With HSE06@PBE, we obtain for Ga4PAs3 (space group P3m1) a computed lowest direct bandgap of 1.176 eV. Experiment gives Ga4PAs3 (alloy, F-43m) a band gap of 1.72 eV (film, photoluminescence). With hybrid DFT (HSE06), we obtain for BaMgHfZrO6 (space group I-4) a computed lowest direct bandgap of 5.402 eV. Calculations on InGa₂AlSb₄ (space group Pmm2) (under biaxial strain of -1.5% in the (100) plane) with HSE06@PBE yield a computed lowest direct bandgap of 0.863 eV. With SCAN, we obtain for rock-salt ScN (space group Fm-3m) (+4.5% biaxial strain in the (001) plane) a computed lowest direct bandgap of 1.319 eV. As measured, unstrained ScN (rock-salt, Fm-3m) has a smallest direct gap of 2.1 eV. Calculations on aluminum chloride (space group C2/m) with DFT (LDA) yield a computed lowest direct bandgap of 4.935 eV. With DFT (PBEsol), we obtain for MgAg₂SnS₄ (space group I4̄) a computed lowest direct bandgap of 0.692 eV. With HSE03, we obtain for bismuth ferrite (space group R3c) (at 5 GPa) a computed lowest direct bandgap of 2.947 eV and a highest spin moment of any atom of 3.883 Bohr magnetons. Measurements on BiFeO3 (rhombohedrally distorted perovskite, R3c) at ambient pressure find an ordered moment of 4.11 μB (single crystal, for Fe). With WC, we obtain for gallium niobate (space group Cmmm) (under biaxial strain of +0.5% in the (001) plane) a computed lowest direct bandgap of 1.537 eV. With PBEsol+D3(BJ), we obtain for CdMgGa₄O₈ (space group F4̄3m) (under biaxial strain of +2% in the (001) plane) a computed lowest direct bandgap of 2.113 eV. Calculations on a free-standing 2D crystal of HgSnCl₄ with DFT (PBE) yield a computed lowest direct bandgap of 2.300 eV. Calculations on wurtzite aluminum antimonide (+3% [112̄0]/[0001] shear strain) with SCAN yield a computed lowest direct bandgap of 1.229 eV. As measured, unstrained AlSb (phase not stated) has a smallest direct gap of 2.3 eV (0 K, at zone centre). Calculations on TlI-type tin monosulfide with DFT (r2SCAN) yield a computed lowest direct bandgap of 0.867 eV. Measurements on SnS (alpha-SnS, orthorhombic Pnma) find a smallest direct gap of 1.39 eV (single crystal, 27 K, spectroscopic ellipsometry). Calculations on tetragonal germanium dioxide (at 12 GPa) with HSE06@PBE yield a computed lowest direct bandgap of 4.394 eV. Experimentally, GeO2 (rutile, P42/mnm) at ambient pressure has an optical gap of 5.35 eV (direct-allowed transition). Calculations on a free-standing 2D crystal of PbSnO₂ with DFT (r2SCAN) yield a computed lowest direct bandgap of 3.026 eV. Calculations on Al₃SbAs₂ (space group P3m1) (at the lattice parameters of Ga₃SbAs₂) with B3PW91 yield a computed lowest direct bandgap of 1.955 eV. With HSE06@PBE, we obtain for SnGe₇Se₈ (space group Cm) a computed lowest direct bandgap of 1.351 eV.